B2 IrAl (Pm-3m), Pb substituting for Al, 3.12% Pb by rev-vdW-DF2 -> density of states within about 0.4 eV of the Fermi energy 0.430 states/eV per atom
Sc2Ir (Fd-3m), Ru substituting for Ir, 1 in 8 by PBEsol -> density of states within about 0.4 eV of the Fermi energy 0.805 states/eV per atom
Ca2Pt2Sn (Immm), (100) surface, 6.7 Å film by r²SCAN (remark: doubtful) -> density of states within about 0.2 eV of the Fermi energy 0.553 states/eV per atom
Co3Cu2Ni5 (P3m1), Al-on-Ni substitution (Al_{Ni}) (site 5 of 5), 20% Al by PBEsol+SOC (remark: doubtful) -> total spin magnetic moment of the cell 7.304 μ_B
CsCuS (Cmcm), P-on-S substitution (P_{S}), 1 in 12 by MACE-MPA-0+D3(BJ) (machine-learned potential) -> substitution energy 2.14 eV
AgCa4CuN2 (Amm2), (010) surface plane, 7.0 Å film by HSE06 (remark: doubtful: it includes the strain energy of another functional's geometry) -> γ_surf 1.09 J/m2
Ba2CuIrO6 (I4/m) by PBEsol -> cell length a 5.490 Å, lattice parameter c 8.682 Å, calculated density 7.949 g cm⁻³, average distance from each atom to its closest neighbor 2.107 Å, mean nearest-neighbour (NN) separation for oxygen 1.944 Å
Hf3S6Se2Zr (P3m1), neutral Zr-on-Hf antisite defect (Zr_{Hf}) (site 3 of 3), 36-atom cell, from the pure elements by rev-vdW-DF2 (remark: doubtful: it includes the strain energy of another functional's geometry) -> energy of formation -0.01 eV
Cu2GeSe4Zn (Fmm2) by PET-OMat-S (machine-learned potential) -> cell volume per atom 22.5 Å³/atom [lab value: Cu2GeSe4Zn (I-42m): volume 21.73 Å³/atom (diffraction)]
Pb2CdSe3 (P-3m1), (10-10) surface, 7.3 Å film by HSE12 -> calculated energy gap 1.68 eV
AuGeZr4 (P4/mcc), (101) surface plane, 6.3 Å film by PET-OMat-S (machine-learned potential) -> γ_surf 1.48 J/m2
D024 Pt3Ti (P63/mmc), Ge-on-Ti substitution (Ge_{Ti}) (site 2 of 2), 1 in 12 by HSE06 -> substitution energy 2.54 eV
Cr2GeMnSe6 (R3), neutral Cr interstitial (Cr_{i}), 30-atom cell, from the pure elements by PBEsol -> energy of formation -0.02 eV
MgPt2In (P4/mmm), Hg substituting for In, 1 in 8 by PBEsol -> substitution energy 0.49 eV
BaO6Se2Sr (R-3), Sb-on-Se substitution (Sb_{Se}), 1 in 8 by HSE06 -> cell length a 5.879 Å, lattice parameter c 18.23 Å, mean dopant-site bond length (CN = 3) 1.888 Å, atomic volume change ΔΩ/Ω0 0.275 %
Fr2RbSb (P63/mmc), (0001) surface plane, 18.0 Å film by HSE06 -> calculated energy gap 0.41 eV
NiAs-type AlP (P63/mmc) by MN12-SX -> density of states within about 0.4 eV of the Fermi energy 0.097 states/eV per atom
MgPb2Se5Sn2 (Imm2), (100) surface plane, 8.3 Å film by r²SCAN -> conduction band minimum below the vacuum level 3.34 eV
VMo2CrN4 (P-6m2) by MACE-MPA-0 (machine-learned potential) -> Hill shear modulus 183.4 GPa, Young's modulus (Voigt–Reuss–Hill average) 474.1 GPa, elastic modulus C11 623.8 GPa, elastic modulus C12 270.9 GPa, elastic modulus C13 229.7 GPa, elastic modulus C33 728.2 GPa
AlBeGaSe4 (I-4), Pb-on-Al substitution (Pb_{Al}), 1 in 8 by r2SCANh -> calculated largest Eg near the Fermi energy 0.956 eV, largest local magnetic moment (spin contribution) 0.121 μ_B
CoInNiSb (P21), (100) surface plane, 19.4 Å film by HSE12s -> calculated energy gap 0.00 eV
Bi2MgO4 (C2/m), As-on-O substitution (As_{O}) (next to 1 Bi and 2 Mg), 1 in 16 by mTASK -> calculated E_LUMO − E_HOMO 0.571 eV
Ga8RuZr2 (P4/mmm), neutral Ru-on-Zr antisite defect (Ru_{Zr}), 44-atom cell by r²SCAN -> average displacement of first-nearest-neighbor atoms away from the defect site -0.089 Å, largest host-atom relaxation distance 0.141 Å
Sc6In2O (Fm-3m), (111) surface, 10.3 Å film by HSE06 -> density of states within about 0.2 eV of the Fermi energy 0.872 states/eV per atom
TiNb2N3 (P-6m2) by r2SCAN+D3(BJ)-ATM+SOC -> density of states within about 0.4 eV of the Fermi energy 0.417 states/eV per atom
B2Ir2LaN (I4/mmm) by r2SCAN+SOC -> density of states within about 0.4 eV of the Fermi energy 0.185 states/eV per atom
Al2As5BGa2 (R3m), (11-20) surface plane, 5.8 Å film by r2SCAN+rVV10 -> conduction band minimum below the vacuum level 4.71 eV
GeS5Sc5 (C2/m) by PET-OMAD-S (machine-learned potential) -> Hill shear modulus 52.13 GPa, Young's modulus (Voigt–Reuss–Hill average) 128.3 GPa, ω_max(Γ) of the simulation cell 314.1 1/cm, Poisson's ratio (Hill) 0.231, polycrystalline longitudinal sound velocity 6.428 km s⁻¹, aggregate shear-wave velocity VS 3.803 km s⁻¹
Cl6Mn2Pb (P-31m), (11-20) surface plane, 12.9 Å film by r2SCAN+rVV10 (remark: doubtful: it includes the strain energy of another functional's geometry) -> γ_surf 0.35 J/m2
α-As2Te3 (C2/m), B-on-Te substitution (B_{Te}) (site 3 of 3), 1 in 18 by r2SCAN+D3(BJ) -> cell length a 14.64 Å, unit cell dimension b 3.934 Å, lattice parameter c 10.02 Å, mean dopant-site bond length (CN = 3) 2.065 Å, atomic volume change ΔΩ/Ω0 -1.498 %
Co4Ga5Mn (P4/mmm), (110) surface plane, 5.9 Å film by PBEsol (remark: doubtful) -> total magnetic moment per atom 0.41 μB per atom
La3Zn2 (I4/mmm), (101) surface plane, 11.0 Å film by vdW-DF3-opt2 -> density of states within about 0.2 eV of the Fermi energy 1.213 states/eV per atom